LDA run on SnGe₂S₃Se₃ (P31m) finished: volume = 21.2 Å³ per atom
CHGNet 0.3.0 (machine-learned potential) run on hexagonal FeSe finished: volume = 16.0 Å³ per atom; vs measured: volume = 17.02 Å³/atom (diffraction)
PET-OMat-S+D3(BJ) (machine-learned potential) run on ZrSnS₄ (P2/m) finished: volume = 22.3 Å³ per atom
PBE run on Sr₂ZrTiO₆ (P4/mmm) finished: volume = 13.4 Å³ per atom